Q: What does LDA give for sodium indate (space group R-3m) ((0001) biaxial strain, ε = +1.2%)?
A: The total energy per atom referenced to zero strain is 3.054 meV per atom and the average of the two in-plane principal stresses (tension taken as positive) is 3.332 GPa.

Task: estimate the PET-OMAD-S (machine-learned potential) result for ordered ZnS0.5Se0.5 (space group P-4m2) ((001) biaxial strain, ε = +3%).
Answer: cell volume per atom 21 Å3/atom

Task: estimate the mBJ result for Zn3S2Se (space group I-4m2).
Answer: conduction-band effective mass 0.24 m_e

Q: What does r²SCAN give for Ta2VB6 (space group R-3m)?
A: The heat of formation is -0.7 eV per atom.

In the lab, ZrCu2Zn (Fm-3m) shows a volume of 14.75 Å³/atom (diffraction).
Q: What does LDA give for ZrCu2Zn (space group Fm-3m)?
A: The cell volume per atom is 14 Å3/atom.

Q: What does LDA give for lithia (space group Fm-3m) ((001) biaxial strain, ε = -1%)?
A: The theoretical direct gap Eg,dir is 5.633 eV.

In the lab, BN (F-43m) shows a volume of 5.91 Å³/atom (diffraction).
Q: What does GGA-PBE give for boron nitride (space group F-43m)?
A: The cell volume per atom is 6 Å3/atom.

Q: What does rSCAN give for Pt2CuAl (space group P4/mmm)?
A: The DOS within ~0.2 eV of EF is 0.188 states/eV per atom and the mean carrier speed at the Fermi energy is 6.761 10⁵ m/s.